First-principles data

formula & symmetry & system & functional & remark & result & measured \\
\hline
Sn$_2$Ni$_3$Ag$_2$ & C2/m & - & GGA-PBEsol & - & lattice parameter a 11.73 Å; cell length b 3.991 Å; unit-cell parameter c 5.302 Å; crystal density 8.963 g/cm^3; mean nearest-neighbour distance 2.548 Å; conventional-cell β 110.0 degrees & - \\
ordered Hf$_{0.5}$Zr$_{0.5}$O$_2$ & Pc & +0.8% uniaxial strain along [010] & GGA-PBEsol & - & longest Hf–neighbour distance in the first coordination sphere 2.232 Å; average transverse strain -0.213 % & - \\
Mg$_2$PbSeTe$_2$ & Imm2 & +2% uniaxial strain along [010], other dimensions held & HSE06@PBE & - & theoretical energy gap 1.84 eV & - \\
ordered Hg$_{0.25}$Mg$_{0.75}$S$_{0.75}$Se$_{0.25}$ & P3m1 & - & HSE & - & theoretical minimum vertical band gap 2.177 eV & - \\
ScIn2GaO6 & R3 & -1.5% biaxial strain in the (10-10) plane & SevenNet-l3i5 (machine-learned potential) & - & E$_{strained}$ − E$_{unstrained}$ 4.145 meV/atom; average of the two in-plane principal stresses (tension taken as positive) -3.687 GPa & - \\
In$_4$C$_2$Ge & R3m & at 2 GPa & rev-vdW-DF2 & - & volume strain ε$_V$ -3.916 % & - \\
ordered Hf$_{0.5}$Zr$_{0.5}$NbN$_2$ & Pmm2 & -1% biaxial strain in the (001) plane & GGA-PBEsol & - & D(E) averaged from about 0.2 eV below to about 0.2 eV above E$_F$ 0.421 states/eV per atom; E$_{strained}$ − E$_{unstrained}$ 4.480 meV/atom; average of the two in-plane principal stresses (tension taken as positive) -6.439 GPa & - \\
Al$_2$LaScO$_6$ & P$\bar{3}$m1 & - & GGA-PBE & - & V/N 12.1 Å³/atom & - \\
CoMnSb$_4$ & P2/m & -2% uniaxial strain along [100] & GGA-PBEsol & - & D(E) averaged from about 0.2 eV below to about 0.2 eV above E$_F$ 0.483 states/eV per atom; spin polarisation in the vicinity of the Fermi level -35.30 %; largest local spin magnetic moment μ$_{spin}$ 2.130 Bohr magnetons; E$_{strained}$ − E$_{unstrained}$ 2.210 meV/atom; uniaxial stress σ (positive in tension) -1.841 GPa & - \\
ZnSnPAs & I212121 & - & SevenNet-l3i5 (machine-learned potential) & - & min. optical phonon freq. at Γ (imag. as negative) 69.41 cm⁻¹ & - \\
molybdenum(IV) selenide & - & sheet & r²SCAN & - & E$_{vac}$ − E$_{VBM}$ 5.57 eV & - \\
AlGa$_2$PSb$_2$ & P3m1 & +0.75% biaxial strain in the (0001) plane & r²SCAN & - & D(E) averaged from about 0.2 eV below to about 0.2 eV above E$_F$ 0.031 states/eV per atom; E$_{strained}$ − E$_{unstrained}$ 1.148 meV/atom; average of the two in-plane principal stresses (tension taken as positive) 0.969 GPa & - \\
FePd & P4/mmm & on the lattice of NiFe & GGA-PBE & - & D(E) averaged from about 0.2 eV below to about 0.2 eV above E$_F$ 0.617 states/eV per atom; mean Fermi velocity ⟨v$_F$⟩ 4.747 10⁵ m/s; spin polarisation in the vicinity of the Fermi level -8.90 %; largest local spin magnetic moment μ$_{spin}$ 2.550 Bohr magnetons & unstrained FePd (alloy, Fm-3m): ordered moment 2.95 μB (for Fe, neutron diffuse scattering) \\
Cd3In2GeO8 & Cm & - & DFT-LDA & doubtful: it includes the strain energy of another functional's geometry & ΔH$_f$ -1.52 eV atom⁻¹ & - \\
WCrN & P4/nmm & - & rSCAN & - & D(E) averaged from about 0.2 eV below to about 0.2 eV above E$_F$ 0.450 states/eV per atom & - \\
ordered TiSn$_{0.5}$Ge$_{0.5}$O$_4$ & Cmm2 & - & MACE-MPA-0 (machine-learned potential) & - & V/N 10.9 Å³/atom & - \\